Computed values

| formula | space group | case | functional | remark | V/N [Å3/atom] | observed |
|---|---|---|---|---|---|---|
| YIr2Zn3 | P6/mmm | - | vdW-DF-cx | - | 16 | - |
| krypton (Kr) | Fm-3m, No. 225 | - | HSE06+D3 | - | 55 | - |
| Cu2ZnGeS3Te | P1 | - | HSE | - | 21 | - |
| Ba3Sc2ZrO9 | P-3m1 | - | GGA-PBEsol | - | 14 | - |
| ordered HfVS0.5Se3.5 | P3m1, No. 156 | - | rev-vdW-DF2 | doubtful: the cell isn't fully relaxed | 22 | - |
| Ag2HgSeSiTe3 | P1, No. 1 | - | GGA-PBEsol | - | 29 | - |
| cadmium tin phosphide (CdSnP2) | P-4m2, No. 115 | - | rSCAN | - | 25 | - |
| Al4CoFe3 | P4/mmm, No. 123 | under an applied pressure of 2 GPa | EAM (force field) | - | 13 | - |
| GaNb4S8 | F-43m, No. 216 | under an applied pressure of 2 GPa | GGA-PBEsol | - | 18 | GaNb4S8 (F-43m) at ambient pressure: volume = 19.14 Å³/atom (293 K, diffraction) |
| AgIn2Ni3Zr2 | P-4m2, No. 115 | uniaxial strain ε = -1.5% along [001] | PET-OMat-S (machine-learned potential) | - | 17 | - |
| Al7Eu3Pt2 | R-3m, No. 166 | - | PBE+U | - | 21 | - |
| Cu7Rh | Fm-3m, No. 225 | biaxial ε∥ = +2%, (001) plane | HSE | - | 12 | - |
| C2H8MnN2O4Te2 | P2_1/c, No. 14 | under an applied pressure of 8 GPa | r2SCAN+rVV10 | - | 11 | - |
| Sn3Ni2 | P-3m1 | - | GGA-PBEsol | - | 19 | - |
| InGa6P7 | R3 | - | GFN1-xTB (tight binding) | - | 23 | - |
| Ba3Mg2Cu2As4 | P-3m1 | +1% uniaxial strain along [11-20] | r²SCAN | - | 26 | - |
| Ni3Au2Ga2 | R-3m | - | PET-OMat-S (machine-learned potential) | - | 14 | - |
| GeO4W | Pnna, No. 52 | - | GGA-PBEsol | - | 13 | - |
| SeTe | C2/m, No. 12 | biaxial ε∥ = -2%, (001) plane | rev-vdW-DF2 | - | 30 | - |
| La6SbBi5 | C2/m | +1.5% uniaxial strain along [100] | GGA-PBEsol | - | 35 | - |
| antimony triselenide (Sb2Se3) | R-3m, No. 166 | under an applied pressure of 2 GPa | PET-MAD-S 1.6 (machine-learned potential) | - | 24 | Sb2Se3 (Pnma) at ambient pressure: volume = 26.92 Å³/atom (diffraction) |
| Co5CuTi6 | Cmmm | - | EAM (force field) | - | 14 | - |
| TaNbMo2 | Pmmm | -3% biaxial strain in the (010) plane | SOGGA | - | 16 | - |
| MoSSe9Ta4 | R3m, No. 160 | - | rVV10 | - | 22 | - |